Calculated properties

compound, space group, case, functional, remark, result, experiment
TiZrS3Se, P3m1, "Bi_Se defect, 1 in 4", SevenNet-l3i5 (machine-learned potential), doubtful: it includes the strain energy of another functional's geometry, substitution energy 2.29 eV, -
TaMgN2, -, "slab cut parallel to the (110) plane, about 9 Å thick ({100} on the underlying cubic axes), with Zn for the outermost Mg", GGA-PBEsol, doubtful, work function 3.19 eV, -
2H ε-gallium selenide, -, "nanosheet, 2 layers", HSE06@PBE, -, electron affinity 3.60 eV, GaSe (phase not stated): electron affinity 3.35 eV
Cd3Sc, -, "slab cut parallel to the (0001) plane, about 10 Å thick, with Ag for the outermost Cd", r²SCAN, -, work function 3.79 eV, -
Al4As3Sb, Cm, "(010) surface, 10.3 Å film", r²SCAN, -, ionization potential 5.43 eV, -
rutile-type silica(100) surface, -, 8.5 Å film, HSE06@PBE, -, calculated smallest direct gap 6.539 eV, "bulk SiO2 (P42/mnm): optical gap 8.75 eV (single crystal, 290 K, optical absorption threshold)"
monoclinic LiYO2, P21/c, "(010) surface, 12.2 Å film", GGA-PBE, doubtful: it includes the strain energy of another functional's geometry, surface energy 1.35 J/m2, -
Ti3Pd5, P4/mmm, "(110) surface, 4.7 Å film", MEAM (force field), -, surface energy 1.88 J/m2, -
WC-type niobium nitride(11-20) surface, -, 7.4 Å film, GGA-PBEsol, -, mean distance to the nearest neighbour 2.130 Å; distance between the film's outermost nuclei 5.681 Å; shortest distance between two atoms 2.042 Å, -
NbW3S7Se, P3m1, -, GFN1-xTB (tight binding), -, density of states within about 0.4 eV of the Fermi level 0.254 states/eV per atom, -
PbSnTe2, P4/mmm, "(110) surface, 12.7 Å film", GGA-PBEsol, -, electron affinity 3.69 eV, -
IrRuO4(100) surface, P-42_1m, 8.9 Å film, r²SCAN, -, surface energy 2.13 J/m2, -
MoTa(010) surface, Cmmm, 7.0 Å film, GGA-PBE, -, calculated band gap 0.00 eV, -
Ni3TeO6 (nickel orthotellurate), R3, "Fe_Ni defect (site 3 of 3), 1 in 12", GGA-PBE, -, net spin moment of the cell 10.07 μB; largest spin moment on one atom 3.682 μB, -
Al2Ga2SiO8, C2/m, "V_O⁰ defect (next to 1 Al and 3 Ga), 39-atom cell", GGA-PBEsol, -, mean outward shift of the defect site's first shell of neighbours -0.060 Å; largest shift of a host atom 0.189 Å, -
Zn4Mg3O7, R3m, "V_Mg⁰ defect (site 1 of 3), 42-atom cell, from the pure elements", vdW-DF-cx, doubtful: it includes the strain energy of another functional's geometry, formation energy 8.78 eV, -
calcite-type InBO3, R-3c, "neutral In vacancy, 40-atom cell, from the pure elements", r²SCAN, -, formation energy 10.55 eV, -
Sn4Pb3GeSe8, -, sheet, LDA, doubtful, electron affinity 3.44 eV, -
Pb3S2Se, P-3m1, -, PW91, -, calculated smallest direct gap 0.458 eV, -
BiSbSeTe2, P2_1/m, -, PBE+D3(BJ), -, formation energy -0.24 eV/atom, -
Mo3WSeTe7, P3m1, -, vdW-DF-cx, doubtful: it includes the strain energy of another functional's geometry, formation energy -0.21 eV/atom, -
Ta2PdSe6, C2/m, -, LDA, -, calculated band gap 0.00 eV, "band gap 0 eV (a metal, no gap)"
Co9RhIr2, P-62m, -, RPBE, doubtful: it includes the strain energy of another functional's geometry, energy of mixing from IrCo3 and RhCo3 in the P-6m2 structure -0.319 meV/atom, -
Ti5TlSe8, C2/m, "Tl_i⁰ defect, 28-atom cell, from the pure elements", r²SCAN, doubtful: it includes the strain energy of another functional's geometry, formation energy 1.63 eV, -
wurtzite indium nitride(10-10) surface, -, 9.2 Å film, vdW-DF-C09, -, electron affinity 4.71 eV, InN (P63mc): electron affinity 5.8 eV (approximate value)
ZnPdZr2, -, "slab cut parallel to the (110) plane, about 10 Å thick", GGA-PBEsol, -, density of states within about 0.2 eV of the Fermi level 1.236 states/eV per atom, -
GaAlAsBi(11-20) surface, R3m, 6.5 Å film, PBE+D3(BJ), -, surface energy 0.61 J/m2, -
Ge2SiC, R3m, -, PET-OMAD-S (machine-learned potential), -, volume 16.3 Å³/atom, -
Ru2SrBaO6, Imm2, "N_O defect (site 2 of 3), 16.7% N", GGA-PBE, -, lattice constant a 5.779 Å; lattice constant b 7.643 Å; lattice constant c 5.804 Å; mean distance from the doped site to its 2 nearest neighbours 1.806 Å; change in volume per atom -0.747 %, -
CaAg, Cmcm, "(001) surface, 7.0 Å film", WC, doubtful: it includes the strain energy of another functional's geometry, surface energy 0.80 J/m2, -
Zn4CdMgO6, P3m1, "Mn_Zn defect (site 2 of 4), 25% Mn", GGA-PBEsol, "doubtful: the moment doesn't fit the electron count, so bands are partly filled on this k-mesh", net spin moment of the cell 4.827 μB; largest spin moment on one atom 4.264 μB, -
Al5InN6, Cm, "V_N⁰ defect (site 6 of 6), 36-atom cell", r²SCAN, -, net spin moment of the cell 1 μB; largest spin moment on one atom 0.086 μB, -